Computed values

We ran LDA on neutral interstitial copper in TiMg2GeO6 (space group R3, rhombohedral) (40-atom cell) and found that its computed widest gap near the Fermi level is 1.252 eV and its computed gap between filled and empty levels is 0.000 eV.
We ran HSE06 on a neutral lanthanum antisite on the yttrium site in YLaO3 (space group P3m1, trigonal) (30-atom cell) and found that its computed widest gap near the Fermi level is 5.587 eV and its computed gap between filled and empty levels is 5.587 eV.
We ran HSE06@PBE on a neutral sulfur interstitial in ordered SnS1.5Se0.5 (space group Ima2, orthorhombic) (24-atom cell) and found that its computed widest gap near the Fermi level is 0.901 eV and its computed gap between filled and empty levels is 0.901 eV.
We ran LDA on ordered Sn1.5Si1.5N4 (space group P-6, hexagonal) and found that its computed widest gap near the Fermi level is 1.660 eV and its computed gap between filled and empty levels is 1.660 eV.
When In3Al5P8 (space group Cm) is calculated with r2SCAN, the computed widest gap near the Fermi level is 1.799 eV and the computed gap between filled and empty levels is 1.799 eV.
When a neutral Ca-on-Mg antisite (site 2 of 2) in CaMg4O5 (space group R-3m) (40-atom cell) is calculated with PBE0, the computed widest gap near the Fermi level is 6.830 eV and the computed gap between filled and empty levels is 6.830 eV.
When a neutral N vacancy in a sheet of ZrNCl (24-atom cell) is calculated with revTPSS (remark: doubtful: the moment doesn't fit the electron count, so bands are partly filled on this k-mesh), the computed widest gap near the Fermi level is 1.104 eV and the computed gap between filled and empty levels is 0.000 eV.
When BiSbAs2O10 (space group P-1) is calculated with PBE0@PBE, the computed widest gap near the Fermi level is 3.114 eV and the computed gap between filled and empty levels is 3.114 eV.
We ran HSE03 on tin at the lead position in TaPb2ScO6 (space group Pmm2, orthorhombic) (1 in 8) and found that its computed widest gap near the Fermi level is 3.089 eV and its computed gap between filled and empty levels is 3.089 eV.
We ran HSE06 on a 2D slab of GeTe and found that its computed widest gap near the Fermi level is 1.163 eV and its computed gap between filled and empty levels is 1.163 eV.
When CuBa2O2Br (space group R-3m, rhombohedral) is calculated with PBEsol, the computed widest gap near the Fermi level is 2.226 eV and the computed gap between filled and empty levels is 2.226 eV.
We ran HSE06 on a neutral aluminum antisite on the indium site (site 1 of 2) in GaAl2In3N6 (space group Cm, monoclinic) (36-atom cell) and found that its computed widest gap near the Fermi level is 1.931 eV and its computed gap between filled and empty levels is 1.931 eV.
We ran r2SCANh on ordered In0.5Ga0.5Sb (space group P1, triclinic) and found that its computed widest gap near the Fermi level is 0.743 eV and its computed gap between filled and empty levels is 0.743 eV. In the lab, In0.5Ga0.5Sb (alloy, F-43m) shows a band gap of 0.43 eV.
We ran LDA on ordered GaTe0.25Se0.5S0.25 (space group P3m1, trigonal) and found that its computed widest gap near the Fermi level is 0.445 eV and its computed gap between filled and empty levels is 0.445 eV.
We ran PBEsol on indium at the mercury position (site 1 of 2) in ordered Hg0.5Zn0.5S (space group P3m1, trigonal) (1 in 8) and found that its computed widest gap near the Fermi level is 0.260 eV and its computed gap between filled and empty levels is 0.000 eV.
When Ge2Si (space group P3m1, trigonal) is calculated with PBEsol (remark: doubtful: the k-points may have missed a band edge, or a crossing of bands), the computed widest gap near the Fermi level is 0.389 eV and the computed gap between filled and empty levels is 0.389 eV.
We ran LDA on a neutral tellurium vacancy defect in ordered ZnSe0.5Te0.5 (space group R3m, rhombohedral) (under +0.5% of biaxial strain in the (0001) plane ({111} on the underlying cubic axes), 28-atom cell) and found that its computed widest gap near the Fermi level is 0.982 eV and its computed gap between filled and empty levels is 0.982 eV. In the lab, undoped ZnSe0.5Te0.5 (alloy, F-43m) shows a band gap of 2.12 eV.
When a neutral gallium vacancy defect in ScGaO3 (space group R32, rhombohedral) (40-atom cell) is calculated with PBEsol, the computed widest gap near the Fermi level is 3.713 eV and the computed gap between filled and empty levels is 0.000 eV.
We ran HSE06@PBE on ordered In0.25Ga0.25Al0.5N (space group P222_1, orthorhombic) and found that its computed widest gap near the Fermi level is 2.989 eV and its computed gap between filled and empty levels is 2.989 eV.
We ran r2SCAN on zinc-blende InP and found that its computed widest gap near the Fermi level is 1.027 eV and its computed gap between filled and empty levels is 1.027 eV. In experiments on InP (F-43m), the band gap is 1.35 eV (sphalerite, at Γ).
We ran PBEsol on a neutral selenium vacancy defect in InCuSSe (space group Pmm2, orthorhombic) (32-atom cell) and found that its computed widest gap near the Fermi level is 0.357 eV and its computed gap between filled and empty levels is 0.357 eV. In experiments on undoped InCuSSe (alloy, I-42d), the band gap is 1.2 eV.
When AlBNP (space group P-6m2, hexagonal) (under +1.5% of biaxial strain in the (0001) plane (on the ordered crystal's own axes)) is calculated with HSEsol, the computed widest gap near the Fermi level is 1.187 eV and the computed gap between filled and empty levels is 1.187 eV.
We ran HSE06@PBE on ordered MoS0.75SeTe0.25 (space group Pm, monoclinic) and found that its computed widest gap near the Fermi level is 1.016 eV and its computed gap between filled and empty levels is 1.016 eV.
When ZrNiSn (space group I-4m2) (under -1% of biaxial strain in the (001) plane) is calculated with r2SCAN+rVV10, the computed widest gap near the Fermi level is 0.579 eV and the computed gap between filled and empty levels is 0.579 eV. Experimentally, unstrained ZrNiSn (half-Heusler, F-43m) has a band gap of 0.66 eV (single crystal, ARPES).
When ordered Sn0.25Ge0.125Si0.625 (space group Pm, monoclinic) is calculated with TPSS, the computed widest gap near the Fermi level is 0.358 eV and the computed gap between filled and empty levels is 0.358 eV.
We ran HSE06@PBE on a neutral phosphorus antisite on the arsenic site in CuAu-ordered GaP0.5As0.5 (space group P-4m2, tetragonal) (32-atom cell) and found that its computed widest gap near the Fermi level is 1.584 eV and its computed gap between filled and empty levels is 1.584 eV. Measurements on undoped GaP0.5As0.5 (alloy, F-43m) find a band gap of 2.05 eV.
We ran AM05 on a neutral In-on-Al antisite in In2AlP2Sb (space group Imm2) (30-atom cell) and found that its computed widest gap near the Fermi level is 0.248 eV and its computed gap between filled and empty levels is 0.248 eV.
When neutral interstitial oxygen in defect chalcopyrite In2ZnSe4 (under -1% of biaxial strain in the (001) plane, 35-atom cell) is calculated with HSE06, the computed widest gap near the Fermi level is 1.880 eV and the computed gap between filled and empty levels is 1.880 eV. In the lab, undoped In2ZnSe4 (defect chalcopyrite, I-4) shows a band gap of 1.82 eV (298 K).
When a neutral Zr vacancy in HfZrO4 (space group P-4m2) (24-atom cell) is calculated with SCAN, the computed widest gap near the Fermi level is 3.059 eV and the computed gap between filled and empty levels is 0.860 eV.
We ran revPBE+D3(BJ) on ordered Cd0.5Zn0.5Se (space group P3m1, trigonal) and found that its computed widest gap near the Fermi level is 1.079 eV and its computed gap between filled and empty levels is 1.079 eV. Measurements on Cd0.5Zn0.5Se (alloy, F-43m) find a band gap of 2.1 eV (experimental value quoted from Adachi's 2009 compilation).
We ran PBE0@PBE on a neutral zirconium antisite on the silicon site (site 1 of 3) in ZrSiC2 (space group P3m1, trigonal) (36-atom cell) and found that its computed widest gap near the Fermi level is 2.052 eV and its computed gap between filled and empty levels is 2.052 eV.
When a neutral selenium vacancy defect (site 2 of 2) in ordered GeS0.5Se1.5 (space group C2, monoclinic) (48-atom cell) is calculated with HSE06, the computed widest gap near the Fermi level is 2.061 eV and the computed gap between filled and empty levels is 2.061 eV.